First-principles data

When ZnLi4Ge2TeSe6 in Cc is calculated with HSE06, the computed bandgap is 2.66 eV.

We ran HSE06 on Sc5CuO8 in F-43m and found that its computed bandgap is 2.99 eV.

We ran evGW0 on CrVO4-type indium phosphate and found that its computed bandgap is 5.95 eV. Measurements on it find a band gap of 3.8 eV.

When ordered GeSe0.5S0.5 in R3m is calculated with HSE06, the computed bandgap is 0.66 eV. Experiment gives GeSe0.5S0.5 (alloy, Pnma) a band gap of 1.28 eV (optical absorption).

We ran G0W0 with spin-orbit coupling on Ga2CdSiAs4 in I-4 and found that its computed bandgap is 0.95 eV.

When Mg3Zn5Mo8O31(O2) in Pm is calculated with HSEsol, the computed bandgap is 4.67 eV.

When RbScTe2 in R-3m is calculated with r2SCANh, the computed bandgap is 1.71 eV.

When Al4Ga6BeMg4Te20 in C2 is calculated with HSE06, the computed bandgap is 2.31 eV.

We ran LDA on InGaO3 in Pnma and found that its computed bandgap is 2.04 eV. Measurements on InGaO3 (β-Ga2O3 type, C2/m) find a band gap of 3.3 eV (approximate).

When LiCu15B16OSe31 in P1 is calculated with r2SCANh, the computed bandgap is 2.33 eV.

We ran GW (G₀W₀@r2SCAN) on neodymium tantalate in P2_1/c (remark: 4f levels left out) and found that its computed bandgap is 5.64 eV.

When Sn2HfO6 in Pmma is calculated with HSE06, the computed bandgap is 3.20 eV.